DFT results

DFT (LDA) gives a sheet of Sb₂S₃ (+0.8% uniaxial strain along a shortest lattice vector) an electron affinity of 4.48 eV.

DFT-PBEsol predicts that Cd7HgSeTe7 (Pmm2) has an energy of formation of -0.36 eV/atom.

DFT-r2SCAN predicts that cubic Ba₂IrPdO₆ (No. 225) has a calculated band gap of 0.00 eV.

MACE-MPA-0 (machine-learned potential) gives La2Sc4Bi2S (Cm) a bulk modulus of 49 GPa.

PET-OMat-S (machine-learned potential) predicts that tetragonal MnNi₂Ga (No. 123) (remark: not the ground state) has a volume of 12.2 Å³/atom.

rMS-RPBEl gives monoclinic Na₂ScSbSe₄ (No. 10) a volume of 25.5 Å³/atom.

HSE06+D3 gives triclinic C₁₆H₁₀ZnN₄O₂ (No. 2) (-1.2% uniaxial strain along [100]) a longest distance from H to its first shell of neighbours of 1.086 Å and a mean transverse strain of 0.574 %.

MS-B86bl predicts that hexagonal Cd₂WVN₄ (No. 187) (on the lattice of Cd2WMoN4) has a net moment of 0.12 μB/atom.

r²SCAN+D3(BJ) predicts that trigonal Sn₂PtS₃Se₃ (No. 156) (+0.8% biaxial strain in the (0001) plane) has a calculated smallest direct gap of 1.456 eV.

DFT-r2SCAN predicts that stannite Cu₂CdGeTe₄ (+2.4% biaxial strain in the (001) plane) has a volume of 29.2 Å³/atom.

PET-MAD-S 1.6 (machine-learned potential) gives tetragonal TiNb₄C₄ (No. 87) (+1% uniaxial strain along [110]) a volume of 12.3 Å³/atom.

DFT-PBEsol gives tetragonal SrPtSi₃ (No. 107) (remark: without LO-TO splitting) a top optical phonon of 371 cm-1.

DFT-r2SCAN predicts that monoclinic Ca₃TaO₆ (No. 12) (+4.5% biaxial strain in the (100) plane) has a volume of 14.4 Å³/atom.

DFT-r2SCAN gives orthorhombic LaRu₂Si (No. 63) a volume of 19.0 Å³/atom.

PET-MAD-S 1.6 (machine-learned potential) gives rhombohedral In₇P₂AsSb₄ (No. 160) an energy of formation of -0.25 eV/atom.

N12 gives tetragonal Ti₄C₅ (No. 87) (on the lattice of Ti4N5) a density of states within about 0.2 eV of the Fermi level of 0.359 states/eV per atom.

r²SCAN+rVV10 predicts that Cr2MoSe4Te2 (P3m1) (at 1.5 GPa) (remark: not the ground state; doubtful) has a lattice constant a of 3.297 Å, a lattice constant c of 20.00 Å, a density of 6.801 g/cm³, a mean distance to the nearest neighbour of 2.519 Å, a shortest distance from Se to its first shell of neighbours of 2.436 Å and a longest distance from Se to its first shell of neighbours of 2.438 Å.

MS1 predicts that beta-GaS (No. 194) (+1.5% uniaxial strain along [11-20]) has a calculated band gap of 2.00 eV. In experiments on unstrained GaS (P63/mmc), the band gap is 2.55 eV (derivative of transmittance and reflectance spectra).

DFT-PBEsol gives cubic Ba₂GaNbO₆ (No. 225) a calculated smallest direct gap of 3.401 eV.

TM predicts that tetragonal TiMn₂Ga (No. 123) (remark: doubtful) has a calculated band gap of 0.00 eV.

MACE-MPA-0 (machine-learned potential) predicts that CdZr3O (Cmcm) has an energy of formation of -1.13 eV/atom.

DFT-HSE06 predicts that tetragonal CaScSb₂ (No. 139) has a calculated band gap of 0.00 eV.

HSEsol gives tetragonal VZn₅Ag₂ (No. 139) a net moment of 0.18 μB/atom.

HSE06+D3(BJ) predicts that monoclinic VSnPtSe₆ (No. 8) (spins alternating (010) planes) has a net moment of 0.00 μB/atom.